MS-PBEl predicts that BaZrPd2Sb2 (space group P-3m1) (-3% biaxial strain in the (0001) plane) has a density of states within about 0.2 eV of the Fermi energy of 0.476 states/eV per atom, a strain energy Es of 25.90 meV atom⁻¹ and a mean in-plane stress (negative in compression) of -5.545 GPa.
Experiment gives unstrained SiC (R3m) a volume of 10.33 Å³/atom (diffraction). MEAM (force field) predicts that SiC (space group P-4m2) (-0.5% biaxial strain parallel to (001)) has a volume per atom of 10.3 Å3/atom.
HSE12s predicts that Y2PdCu3Ga4 (space group P-4m2) has a computed band-gap energy of 0.00 eV.
AM05+SOC gives TiMn4In (space group F-43m) (remark: doubtful) a magnetic moment of 1.49 μ_B/atom.